Simulation summary

According to GGA-PBE, magnesium fluorozirconate in Fm-3m (under 20 GPa pressure) has a static dielectric constant κ of 6.9.
At the optB88-vdW level, Sn2CO6 in C222 (at 6 GPa) shows a calculated E_g^dir of 1.776 eV.
According to SevenNet-0 (machine-learned potential), Hf2N2O in I4/mmm has a V/N of 17.4 Å^3/atom.
At the r²SCAN level, Ta3VO10 in Amm2 (+1.6% (001) biaxial strain, out-of-plane dimension fixed) shows a ⟨d_NN⟩ of 1.819 Å, a shortest Ta–neighbor distance in the first coordination shell of 1.851 Å and a distance from tantalum to the furthest atom in its first coordination sphere of 2.034 Å.
According to GGA-PBE, Mg3Y2P4 in P-43m has a formation energy of -0.79 eV per atom.
According to GGA-PBEsol, NbW2CN2 in P3m1 has an a-axis lattice constant of 2.901 Å, a cell length c of 8.552 Å, a ρ of 13.34 g/cm3 and a ⟨d_NN⟩ of 2.173 Å.
Experiment gives Gd2O3 (Ia-3) a volume of 15.80 Å³/atom (293 K, diffraction). At the rigid-ion Morse (force field) level, monoclinic gadolinium sesquioxide in C2/m shows a V/N of 14.8 Å^3/atom.
According to PBEsol+D3, Ga3PO7 in R3m has a CBM effective mass of 0.32 m0.
Experiment gives unstrained La3Re2O10 (C2/m) a volume of 13.31 Å³/atom (diffraction). At the SevenNet-l3i5 (machine-learned potential) level, La3Re2O10 in C2/m ((001) biaxial strain, ε = -0.75%) shows a V/N of 13.7 Å^3/atom.
At the HSE06@PBE level, CdZnC4N4S4 in I-4 ((001) biaxial strain, ε = +2.4%) shows a calculated E_gap of 4.70 eV.
According to GGA-PBEsol, Ag2Mg2CO in R3m (+0.8% biaxial strain in the (0001) plane) has a V/N of 15.0 Å^3/atom.
At the GGA-PBEsol level, LaTiO2Te in P4/mmm shows a V/N of 18.2 Å^3/atom.